First-principles data

With AM05, we obtain for ZrW2TiSi4 in Pm a volume of 14.8 Å³ per atom. Calculations on La2CrO6 in No. 121 with PBE yield a volume of 16.0 Å³ per atom. Experimentally, La2CrO6 (C2/c) has a volume of 14.26 Å³/atom (diffraction). With PBEsol, we obtain for Fe3C2Ge in P63/mmc a volume of 9.6 Å³ per atom. Calculations on HfTiNb2Si4 in Pm (+0.75% biaxial strain in the (100) plane) with PET-OMAD-S (machine-learned potential) yield a volume of 15.5 Å³ per atom. With r2SCAN+D3(BJ), we obtain for MgSnO2 in No. 107 a volume of 16.7 Å³ per atom. With MACE-MPA-0 (machine-learned potential), we obtain for Pb2SnSe3 in No. 47 (external pressure of 3 GPa) a volume of 24.7 Å³ per atom. Calculations on HfSi5Ge6 in P3m1 with PET-MAD-S 1.6 (machine-learned potential) yield a volume of 22.5 Å³ per atom. Calculations on Fe7Ni in No. 229 (+1.6% (111) biaxial strain) with CHGNet 0.3.0 (machine-learned potential) yield a volume of 11.9 Å³ per atom. Calculations on parascandolaite (KMgF3) with SevenNet-l3i5 (machine-learned potential) yield a volume of 13.3 Å³ per atom. Experimentally, it has a volume of 12.67 Å³/atom (diffraction). Calculations on Cu2AlGaO4 in P-3m1 with PBE+U yield a volume of 10.9 Å³ per atom. With WC, we obtain for TlBiS2 in R-3m (+1.5% biaxial strain in the (0001) plane) a volume of 26.4 Å³ per atom. When unstrained TlBiS2 (R-3m) is measured, the volume is 26.59 Å³/atom (295 K, diffraction). With Stillinger-Weber (force field), we obtain for Cd4TeS3 in No. 215 (under uniaxial strain of +2.4% in the [111] direction) a volume of 27.3 Å³ per atom.